With DFT-PBE, we obtain for the (010) facet of monoclinic InGaN2 in Cm, no. 8 (film thickness 6.8 Å) an avg. NN distance rNN of 1.966 Å, a film thickness (nucleus to nucleus) of 5.458 Å and a closest atom–atom distance of 1.864 Å. With DFT-PBEsol, we obtain for the (10-10) facet of hexagonal close-packed Ru (film thickness 11.6 Å) an avg. NN distance rNN of 2.609 Å, a film thickness (nucleus to nucleus) of 9.889 Å and a closest atom–atom distance of 2.590 Å. Calculations on a substitutional Cl impurity at the Se site (Cl_Se) in trigonal PtSeTe in P3m1, no. 156 (substitution level 1/9) with PBE+D3(BJ) yield a length of lattice vector a of 3.919 Å, a c-axis length of 4.950 Å, an average nearest-neighbor distance at the 3-coordinate dopant site of 2.702 Å and a per-atom volume change ΔV/V0 of 0.598 %. Calculations on trigonal SnSi3C2Ge2 in P3m1, no. 156 with DFT (LDA) yield a DOS within ~0.4 eV of EF of 0.134 states/eV per atom. Calculations on the (001) facet of orthorhombic Sc2InN3 in Immm, no. 71 (film thickness 19.4 Å) with DFT (LDA) (remark: doubtful: it includes the strain energy of another functional's geometry) yield a surface formation energy of 3.0 J m⁻². With HSE03, we obtain for orthorhombic Mg2CdZnO4 in Pmm2, no. 25 a theoretical E_gap of 2.6 eV. Calculations on a substitutional Ge impurity at the P site (Ge_P) (site 2 of 2) in orthorhombic B5P3As2 in Imm2, no. 44 (substitution level 1/9) with PET-MAD-S 1.6 (machine-learned potential) yield a substitutional energy of 2.1 eV. With DFT-PBE, we obtain for a neutral Ni vacancy in MnP-type NiSi in Pnma (32-atom cell, Ni-rich) a defect formation energy of 2.0 eV. As measured, GeSe (Pnma) has an electron affinity of 4.27 eV (ionisation energy less the band gap). With DFT (LDA), we obtain for a sheet of α-GeSe in Pnma (1 layer) a CBM depth below vacuum of 3.7 eV. With rSCAN, we obtain for the (0001) facet of lonsdaleite Ge (13.4 Å layer with hydrogen surface passivation) (remark: doubtful: it includes the strain energy of another functional's geometry) a surface energy γ relative to the bulk crystal and gas-phase H2 of 0.257 J m⁻². With DFT-PBEsol, we obtain for orthorhombic MoReS2Te2 in Imm2, no. 44 a DOS within ~0.4 eV of EF of 0.399 states/eV per atom. With DFT (LDA), we obtain for a neutral vacant Sb site (Va_Sb) (site 2 of 2) in orthorhombic Ga2SbAs in Pmm2, no. 25 (pure-element reservoirs, 24-atom supercell) (remark: doubtful) a defect formation energy of 2.7 eV. Calculations on a sheet of BiSb3Se2Te4 in Cm (1 layer) with DFT-HSE06 yield a theoretical direct band gap of 1.360 eV. With DFT-PBE, we obtain for a two-dimensional crystal of InGaS2 (remark: doubtful) a CBM depth below vacuum of 4.4 eV. In experiments on W (Im-3m), the mean surface energy is 2.8 J/m² (crystal-vapor). With PET-OMat-S (machine-learned potential), we obtain for the (110) facet of cubic W in Im-3m, no. 229 (film thickness 4.5 Å) a surface formation energy of 3.0 J m⁻². Calculations on the (100) facet of orthorhombic Cd4ZnS3Se2 in Imm2, no. 44 (film thickness 6.2 Å) with DFT (LDA) yield a theoretical E_gap of 1.7 eV.